Computed values

With r²SCAN, we obtain for Cs₂Cd₂BrCl₅ (Cm, monoclinic) (remark: without LO-TO splitting) a highest-frequency Γ mode without LO–TO splitting of 235 cm^-1.

With PET-OMAD-S (machine-learned potential), we obtain for CaMgSn (Pnma, orthorhombic) a Hill shear modulus of 27.19 GPa, a Young's modulus (Voigt–Reuss–Hill average) of 66.65 GPa, a νH of 0.226, a polycrystalline longitudinal sound velocity of 4.456 km s⁻¹, a polycrystalline transverse sound velocity of 2.652 km s⁻¹ and a θD^el of 294.3 K.

Calculations on Ta₂CrFe (P4/mmm, tetragonal) with SevenNet-0 (machine-learned potential) yield an elastic modulus C11 of 365.7 GPa, an elastic modulus C12 of 189.3 GPa, an elastic modulus C13 of 186.4 GPa, an elastic modulus C33 of 348.2 GPa and an elastic modulus C44 of -3.82 GPa.

With SevenNet-0 (machine-learned potential), we obtain for Mo2Pd5Ir (Amm2) (+1.12% shear strain between [100] and [001]) a strain energy of 0.394 meV atom⁻¹ and a σ_shear of 0.742 GPa.

With r2SCAN+SOC, we obtain for Hf₂VMo₂ (R3̄m, rhombohedral) a computed VBM–CBM gap of 0.00 eV.

Calculations on HgZn₃Te₄ (Pmm2, orthorhombic) with PET-OMAD-S (machine-learned potential) yield a Hill shear modulus of 19.04 GPa, a Young's modulus (Voigt–Reuss–Hill average) of 50.26 GPa, a νH of 0.320, a polycrystalline longitudinal sound velocity of 3.356 km s⁻¹, a polycrystalline transverse sound velocity of 1.728 km s⁻¹ and a θD^el of 186.4 K.

With r²SCAN, we obtain for LiBiTe₂ (R3̄m, rhombohedral) a cell volume per atom of 29.8 A^3/atom.

Calculations on Sn₃Zn₂SeSTe₃ (Cm, monoclinic) with PET-MAD-S 1.6 (machine-learned potential) yield a Hill shear modulus of 12.83 GPa, a Young's modulus (Voigt–Reuss–Hill average) of 31.70 GPa, a νH of 0.236, a polycrystalline longitudinal sound velocity of 2.655 km s⁻¹, a polycrystalline transverse sound velocity of 1.561 km s⁻¹ and a θD^el of 164.1 K.

Calculations on GeZr₃C₃Sn (Amm2, orthorhombic) with GGA-PBEsol yield an electronic density of states near the Fermi level (within about 0.2 eV) of 0.360 states/eV per atom.

Calculations on AgSbS (C2/m, monoclinic) with r²SCAN yield a lowest zone-center optical phonon frequency (negative if imaginary) of 25.14 cm^-1.

With GGA-PBEsol, we obtain for In₄AlP₂Sb₃ (R3m, rhombohedral) (remark: without LO-TO splitting) a highest-frequency Γ mode without LO–TO splitting of 415 cm^-1.

As measured, unstrained Cu2GeS3 (Cc) has a band gap of 1.59 eV (exciton photoluminescence). With GGA-PBEsol, we obtain for monoclinic copper germanium sulfide (Cc, monoclinic) ((010)-plane biaxial strain: +0.5%) (remark: doubtful: the gap is so narrow that the bands may be crossed or inverted) a computed VBM–CBM gap of 0.13 eV.

Calculations on Hf₄AgGa (I422, tetragonal) with revTPSS yield an electronic density of states near the Fermi level (within about 0.2 eV) of 1.048 states/eV per atom.

With AM05+SOC, we obtain for CrRh₄ (I4/m, tetragonal) (-0.5% uniaxial deformation along [100]) an electronic density of states near the Fermi level (within about 0.2 eV) of 1.127 states/eV per atom, a largest atomic spin magnetic moment of 1.904 Bohr magnetons and a largest orbital moment magnitude on any atom of 0.017 Bohr magnetons.

Calculations on BaCaN₄ (C2, monoclinic) ((001)-plane biaxial strain: -3%) with r²SCAN yield a lattice parameter a of 6.474 Å, a unit-cell parameter b of 4.048 Å, a c-axis length of 7.083 Å, a mass density of 4.295 g/cc, a ⟨dNN⟩ of 1.636 Å and a shortest Ca nearest-neighbour distance of 2.321 Å.

Calculations on LaCoP (I4₁md, tetragonal) ((001)-plane biaxial strain: -1.6%) with r2SCAN+SOC yield a cell volume per atom of 18.5 A^3/atom.

With AM05, we obtain for Sr₂AuCu (Fm3̄m, cubic) an elastic modulus C44 of 19.89 GPa, a νH of 0.281, a polycrystalline longitudinal sound velocity of 3.015 km s⁻¹, a polycrystalline transverse sound velocity of 1.665 km s⁻¹ and a θD^el of 185.4 K.

Calculations on zinc orthostannate (Zn₂SnO₄) (Imma, orthorhombic) with GGA-PBEsol (remark: doubtful: the gap is so narrow that the bands may be crossed or inverted) yield a computed Eg^dir of 0.093 eV.

With AM05, we obtain for LaAuZn₂In (F222, orthorhombic) a cell volume per atom of 20.5 A^3/atom.

With rVV10, we obtain for MgSnO2 (I4mm) (+0.5% biaxial strain in the (100) plane) a cell volume per atom of 17.7 A^3/atom.

With LDA, we obtain for VCu₃ (Fm3̄m, cubic) a computed VBM–CBM gap of 0.00 eV.

With PET-MAD-S 1.6 (machine-learned potential), we obtain for SrMgPtGe2 (I-4m2) (+2.25% biaxial strain in the (001) plane) a cell volume per atom of 21.0 A^3/atom.

With GGA-PBEsol, we obtain for Sn₃STe₂ (Cm, monoclinic) a formation enthalpy of -0.34 eV atom⁻¹.

Calculations on Cd6S3Se2Te (P3m1) with r2SCAN+rVV10 yield a formation enthalpy of -0.72 eV atom⁻¹.